GGA-PBE run on titanium nitride, +0.75% uniaxial strain along [110] finished: density of states N(E) averaged over approximately E_F ± 0.2 eV = 0.428 states/eV per atom, average band velocity magnitude at E_F = 6.963 10⁵ m/s, strain energy per atom = 0.625 meV/atom, applied uniaxial stress (σ > 0 for tension) = 3.287 GPa
PBE+U run on CaSmCoO₄ (Cmc2₁, no. 36) finished: unit-cell parameter a = 5.231 angstrom, lattice parameter b = 11.76 angstrom, lattice constant c = 5.412 angstrom
GGA-PBE run on ordered InAs₀.₅P₀.₅ (P2₁/m, no. 11) finished: mass per unit volume = 4.901 g/cm³, avg. NN distance r_NN = 2.495 angstrom, unit-cell parameter a = 8.689 angstrom, lattice parameter b = 4.288 angstrom, lattice constant c = 12.21 angstrom, β (conventional cell) = 90.89 degrees
rev-vdW-DF2 run on ordered YSc₁.₅Al₀.₅N₃ (Cm, no. 8) finished: computed energy band gap = 0.30 eV
GLLB-SC run on indium(I) iodide, sheet, -0.5% uniaxial strain in its plane, at right angles to a shortest lattice vector finished: computed min. direct gap = 3.502 eV
GGA-PBE run on MgZnO2 (R3m), at 12 GPa finished: lowest ω_opt(Γ) (< 0 if imaginary) = 103.0 cm-1, average electronic part of the relative permittivity = 3.702
GGA-PBE run on Zr₂Al₃C₄ (P6₃/mmc, no. 194), +2% uniaxial strain along [11-20] finished: lattice constant c = 22.20 angstrom, mass per unit volume = 4.701 g/cm³, avg. NN distance r_NN = 2.116 angstrom, minimum first-shell distance around Al = 1.950 angstrom, distance from Al to its farthest first-shell neighbor = 2.077 angstrom, average transverse strain = -0.429 %; vs observed: Zr2Al3C4 (P63/mmc): c = 22.2 Å (film, X-ray diffraction); unstrained Zr2Al3C4 (P63mc): density 4.73 g/cm³ (ceramic)
DFT-LDA run on Cs2CdS2O6 (R-3m), at 3 GPa finished: atomic volume = 15.6 Å³/atom
PBE+D3(BJ) run on α-PbO (P4/nmm) finished: E_form = -1.12 eV per atom; vs observed: formation enthalpy -218.99 kJ/mol (α, red, tetragonal, 298.15 K)
WC run on Li₂InSi (P6₃/mmc, no. 194), at 2 GPa finished: density of states N(E) averaged over approximately E_F ± 0.2 eV = 0.475 states/eV per atom
vdW-DF run on β-tin silicon (I4₁/amd, no. 141) finished: atomic volume = 16.4 Å³/atom; vs observed: Si (Fd-3m): volume 20.02 Å³/atom (diffraction)
GGA-PBE run on SiC (P63/mmc), +2% uniaxial strain along [11-20] finished: lattice constant c = 4.753 angstrom, mass per unit volume = 3.862 g/cm³, avg. NN distance r_NN = 2.032 angstrom, minimum first-shell distance around C = 2.032 angstrom, distance from C to its farthest first-shell neighbor = 2.060 angstrom, average transverse strain = -0.228 %; vs observed: unstrained SiC (hexagonal, P63mc): density 3.2 g/cm³ (300 K)
GGA-PBE run on La₃YN (Pm3̄m, no. 221) finished: density of states N(E) averaged over approximately E_F ± 0.2 eV = 1.120 states/eV per atom
PET-OMat-S (machine-learned potential) run on AlNbO₂Se₂ (Cmmm, no. 65) finished: compression modulus = 134 GPa
r2SCAN meta-GGA run on tetragonal lead titanate (P4mm, no. 99), -1.6% uniaxial strain along [110] finished: atomic volume = 13.2 Å³/atom; vs observed: unstrained PbTiO3 (P4mm): volume 12.63 Å³/atom (diffraction)
PET-OMat-S (machine-learned potential) run on TiCoAl (P3m1) finished: E_form = -0.13 eV per atom